DFT results

compound  symmetry  system  measured  theory  remark  result
Ca₄ZnO₅  I4/m, no. 87  Ga at the Ca position (Ga_Ca), 25% Ga-doped  -  PBE  -  lattice constant c 4.686 Å; average bond length at the dopant site (6 nearest neighbors) 2.421 Å; change in average atomic volume -0.239 %
wurtzite ZnO  P63mc  (10-10) surface, 5.7 Å film  ionisation energy = 8 eV ((10-10) face)  PBE  -  ionization potential 5.84 eV
MnFePdSi  -  thin (110)-oriented layer, thickness ~8 Å, Cu replacing the outermost Fe atoms  -  RPBE  -  DOS within ~0.2 eV of EF 0.477 states/eV per atom; DOS spin polarization near EF -1.77 %; largest local spin magnetic moment μ_spin 3.891 μ_B
SnSi₇  P4̄3m, no. 215  -  -  PBE  -  length of lattice vector a 5.613 Å
hexagonal LiZnSb  P63mc  (10-10) surface, 15.5 Å film  -  PBE  -  average nearest-neighbor distance 2.675 Å; separation of the film's two opposite outermost atomic planes 14.48 Å; minimum nearest-neighbour distance 2.527 Å
(101̄0) MgGeN₂ surface  R3̄m, no. 166  t_film = 5.1 Å  -  revTPSS  doubtful: it includes the strain energy of another functional's geometry  surface energy γ 1.99 J/m2
Ag  Fm-3m  (111) surface, 18.7 Å film  Ag (Fm-3m): mean surface energy = 1.14 J/m² (crystal-vapour)  r²SCAN  doubtful: it includes the strain energy of another functional's geometry  surface energy γ 0.89 J/m2
(112̄0) SnGe surface  P6₃mc, no. 186  4.3 Å thick hydrogen-passivated film  -  PBE+D3(BJ)  doubtful: it includes the strain energy of another functional's geometry  excess energy per unit surface area vs. the bulk and free H₂ molecules 0.533 J/m2
(110) Cs₂MoTlF₆ surface  Fm3̄m, no. 225  t_film = 13.5 Å  -  HSE06@PBE  -  largest local spin magnetic moment μ_spin 2.458 μ_B
AlGa₃Te₂SeS  P3m1, no. 156  -  -  PBE+D3(BJ)  -  theoretical density 4.708 g/cc; average nearest-neighbor distance 2.508 Å; length of lattice vector a 3.888 Å; lattice constant c 16.23 Å; mean interatomic distance between gallium and its 4 nearest neighbouring atoms 2.511 Å; mean interatomic distance between aluminum and its 4 nearest neighbouring atoms 2.589 Å
Heusler FeCo₂In  Fm3̄m, no. 225  -  -  LDA  doubtful: it includes the strain energy of another functional's geometry  ΔHf 0.09 eV atom⁻¹
GeSiO₄  F222, no. 22  -  -  r²SCAN  -  calculated Eg 4.15 eV